{"compound": "zincblende ZnS", "space_group": "F4̄3m", "system": "Rh substitutional on Zn (Rh_Zn), dopant: Rh, 6.25%", "method": "GGA-PBEsol", "remark": "doubtful", "calculated max. energy gap near EF [eV]": 0.668, "experiment": "undoped ZnS (β, zincblende, F-43m): band gap 3.84 eV"}
{"compound": "Ca6ZnAl", "space_group": "I4/mmm", "system": "(100) surface, 13.2 Å film", "method": "SG4", "electron work function [eV]": 2.92}
{"compound": "ordered ZnS₀.₂₅Se₀.₇₅", "space_group": "Cm", "system": "neutral Zn vacancy defect (Vac_Zn) (site 2 of 4), 32-atom supercell, referenced to the pure elements", "method": "r²SCAN", "E_form [eV]": 3.86}
{"compound": "In₃S₄", "space_group": "I4₁/amd", "system": "Pb substitutional on In (Pb_In) (6-fold site), site fraction 1/12", "method": "r²SCAN", "lattice constant a [angstrom]": 7.883, "lattice parameter c [angstrom]": 11.02, "average distance from the dopant site to its 6 nearest neighbors [angstrom]": 2.904, "atomic volume change ΔΩ/Ω0 [%]": 1.537}
{"compound": "Sr4Ca3Zn2", "space_group": "C2/m", "system": "(010) surface, 6.3 Å film", "method": "r²SCAN", "electron work function [eV]": 2.76}
{"compound": "LaCa₃Sr₂Te₆", "space_group": "C2/m", "method": "HSE", "mean density of states in a window of roughly ±0.4 eV centred on EF [states/eV per atom]": 0.219}
{"compound": "CuPdV₂", "space_group": "P4/mmm", "method": "LDA (VWN)", "mean density of states in a window of roughly ±0.4 eV centred on EF [states/eV per atom]": 1.042}
{"compound": "InLiK₂As₂", "space_group": "Cmce", "system": "(110)-oriented surface, d_slab = 14.8 Å", "method": "r²SCAN", "surface energy [J/m²]": 0.51}
{"compound": "NbTa₂TiC₄", "space_group": "P4mm", "method": "r²SCAN", "mean density of states in a window of roughly ±0.4 eV centred on EF [states/eV per atom]": 0.307}
{"compound": "Pt₂SnO₆", "system": "neutral O vacancy defect (Vac_O) (next to 1 Pt and 2 Sn) in a sheet, 27-atom supercell", "method": "r²SCAN", "remark": "doubtful", "ionisation energy [eV]": 7.02}
{"compound": "PdRu₃Zr₂Si₃", "space_group": "Amm2", "system": "(010)-oriented surface, d_slab = 10.9 Å", "method": "r²SCAN", "mean density of states in a window of roughly ±0.2 eV centred on EF [states/eV per atom]": 0.576}
{"compound": "AlNiPtMg", "space_group": "F4̄3m", "method": "r2SCAN+rVV10", "V/N [Å^3/atom]": 13.6}
{"compound": "ordered Ba₀.₅Ca₀.₅F", "space_group": "R3̄m", "method": "HSE", "calculated VBM–CBM gap [eV]": 0.00}
{"compound": "Ru₂VSi", "space_group": "P4/mmm", "system": "Mo substitutional on vanadium (Mo_V), site fraction 1/8", "method": "HISS", "remark": "doubtful: the cell isn't fully relaxed", "mean density of states in a window of roughly ±0.4 eV centred on EF [states/eV per atom]": 0.091, "spin polarisation of the electronic states near the Fermi level [%]": 68.16, "net spin magnetic moment per cell [Bohr magnetons]": 8.965, "largest local magnetic moment (spin contribution) [Bohr magnetons]": 1.686}
{"compound": "ordered Zn₀.₇₅Cd₀.₂₅SiAs₂", "space_group": "C2", "method": "MS1", "remark": "doubtful: it includes the strain energy of another functional's geometry", "ΔH_mix relative to ZnSiAs₂ (I4̄2d) and CdSiAs₂ (I4̄2d) [meV/atom]": 8.869}
{"compound": "GaTe", "space_group": "R-3m", "method": "HSE06+D3(BJ)", "remark": "doubtful: differences from other cells or methods may come from unequal k-meshes, smearings or other settings", "bulk modulus B [GPa]": 32, "experiment": "GaTe (C2/m): bulk modulus 30 GPa (lattice constants under pressure)"}
{"compound": "ordered InP₀.₄As₀.₆", "space_group": "C2", "method": "GGA-PBEsol", "V/N [Å^3/atom]": 27.0}
{"compound": "Cd2Hg2Mg3Zn3Se10", "space_group": "Pm", "method": "r²SCAN", "conduction-band effective mass [mₑ]": 0.11}
{"compound": "KZrTe2", "space_group": "R3m", "system": "(11-20) surface, 8.1 Å film", "method": "GGA-PBEsol", "surface energy [J/m²]": 0.40}
{"compound": "Al2S3", "space_group": "R-3c", "method": "HSE", "Hill-averaged shear modulus GH [GPa]": 59.35, "Young's modulus (Voigt–Reuss–Hill average) [GPa]": 150.9, "c11 [GPa]": 196.4, "c12 [GPa]": 76.38, "c13 [GPa]": 61.06, "c33 [GPa]": 201.1}
{"compound": "HfTiS4", "space_group": "P-1", "method": "PBE0", "calculated VBM–CBM gap [eV]": 1.74}
{"compound": "Al₆Cu", "space_group": "I4/mmm", "system": "(001)-oriented surface, d_slab = 13.4 Å", "method": "EAM (force field)", "surface energy [J/m²]": 0.97}
{"compound": "beta-V₂Cu₂O₇", "method": "OFR2", "remark": "not the ground state", "largest local magnetic moment (spin contribution) [Bohr magnetons]": 0.612, "experiment": "V2Cu2O7 (Fdd2): ordered moment 0.93 μB (for Cu, neutron diffraction)"}
{"compound": "CaIn2Ge2", "space_group": "P-3m1", "system": "La substituting for Ca, 1 in 6", "method": "r2SCAN+SOC", "mean density of states in a window of roughly ±0.4 eV centred on EF [states/eV per atom]": 0.196}